Computed values

According to DFT (r2SCAN), HoVO4 in I41/a has a static relative permittivity of 15.4. Measurements on HoVO4 (I41/amd) find a static permittivity of 13.3 (polycrystal, microwave dielectric measurement).

At the hybrid DFT (HSE06) level, rhombohedral LuBi<sub>3</sub>O<sub>6</sub> in R-3 shows a static relative permittivity of 32.1.

According to DFT (r2SCAN), Mg4Mo2O9 in P-3c1 has a static relative permittivity of 18.2.

According to hybrid DFT (HSE06), triclinic BaLa<sub>7</sub>Mg<sub>5</sub>Nb<sub>3</sub>O<sub>24</sub> in P1 has a static relative permittivity of 36.6.

According to hybrid DFT (HSE06), Sc2GeO5 in C2/c has a static relative permittivity of 10.7.

According to DFT (r2SCAN), orthorhombic AgTa<sub>3</sub>O<sub>8</sub> in Ibam has a static relative permittivity of 50.0.

According to DFT (r2SCAN), monoclinic Y<sub>2</sub>MoO<sub>6</sub> has a static relative permittivity of 17.5.

At the DFT (r2SCAN) level, two-layer pseudowollastonite (CaSiO<sub>3</sub>) shows a static relative permittivity of 9.1. Experiment gives it a static permittivity of 6.82 (α, ceramic, at microwave frequency).

According to DFT (r2SCAN), monoclinic ScTaO<sub>4</sub> in C2/c has a static relative permittivity of 26.6.

According to r2SCAN+rVV10, tetragonal AgGa<sub>2</sub>AsSe<sub>2</sub> in I-4m2 has a static relative permittivity of 12.0.

According to DFT (r2SCAN), CaAl2O4 in P21/m has a static relative permittivity of 9.9.

According to hybrid DFT (HSE06), zircon-type CaCrO<sub>4</sub> has a static relative permittivity of 8.5.

At the r2SCAN, with HSE06's ε∞ level, monoclinic Ag<sub>7</sub>Cu(P<sub>2</sub>O<sub>7</sub>)<sub>4</sub> in C2 shows a static relative permittivity of 9.6.

According to hybrid DFT (HSE06), tetragonal HfGeO<sub>4</sub> in I4<sub>1</sub>/amd has a static relative permittivity of 13.1.

At the hybrid DFT (HSE06) level, monoclinic LaTaO<sub>4</sub> shows a static relative permittivity of 48.1. In the lab, LaTaO4 (P21/c) shows a static permittivity of 21.2 (monoclinic P21/c, ceramic, 300 K, infrared reflectivity fit).

At the DFT (r2SCAN) level, trigonal GeSiO<sub>4</sub> in P3<sub>1</sub>21 shows a static relative permittivity of 5.2.

According to hybrid DFT (HSE06), monoclinic U<sub>2</sub>V<sub>2</sub>O<sub>11</sub> in P2<sub>1</sub>/c has a static relative permittivity of 8.6.

According to DFT (r2SCAN), wolframite-type ScNbO4 in P2/c has a static relative permittivity of 25.1.

At the hybrid DFT (HSE06) level, beta-Ga<sub>2</sub>O<sub>3</sub> in C2/m shows a static relative permittivity of 10.8. Experimentally, Ga2O3 (C2/m) has a static permittivity of 10.2 (β, 297 K, at 5 to 500 kHz).

According to DFT (r2SCAN), rhombohedral YBi<sub>3</sub>O<sub>6</sub> in R-3 has a static relative permittivity of 35.8.

According to r2SCAN+rVV10, marcasite-type RuAs2 in Pnnm has a static relative permittivity of 31.3.

At the DFT (r2SCAN) level, trigonal BiGaTeO<sub>6</sub> in P312 shows a static relative permittivity of 24.3.

According to hybrid DFT (HSE06), triclinic Pb<sub>2</sub>P<sub>2</sub>O<sub>7</sub> in P-1 has a static relative permittivity of 28.4.

According to DFT (r2SCAN), monoclinic TiW<sub>2</sub>O<sub>8</sub> in C2/m (remark: relaxed again to a c axis 6% longer than its try's) has a static relative permittivity of 30.1.

At the r2SCAN+rVV10 level, stibioclaudetite (SbAsO3) in P21/c shows a static relative permittivity of 9.4.

According to DFT (r2SCAN), monoclinic Ga<sub>4</sub>TiO<sub>8</sub> in C2/m has a static relative permittivity of 37.1.

At the hybrid DFT (HSE06) level, tetragonal SrCuF<sub>4</sub> in I4/mcm shows a static relative permittivity of 6.4.

At the r2SCAN+D4 level, α-Hg<sub>2</sub>MoO<sub>4</sub> shows a static relative permittivity of 16.7.

According to r2SCAN+D4, hexagonal Sb<sub>2</sub>Si<sub>3</sub>O<sub>9</sub> in P6<sub>3</sub>/m has a static relative permittivity of 7.4.

At the hybrid DFT (HSE06) level, orthorhombic CaTa<sub>2</sub>O<sub>6</sub> shows a static relative permittivity of 40.6. Measurements on CaTa2O6 (phase not stated) find a static permittivity of 21.2 (microwave dielectric ceramic).

According to r2SCAN+rVV10, MgCdTe2 in P-4m2 has a static relative permittivity of 8.7.

At the DFT (r2SCAN) level, tetragonal HfZr<sub>3</sub>O<sub>8</sub> in I-42m shows a static relative permittivity of 63.6.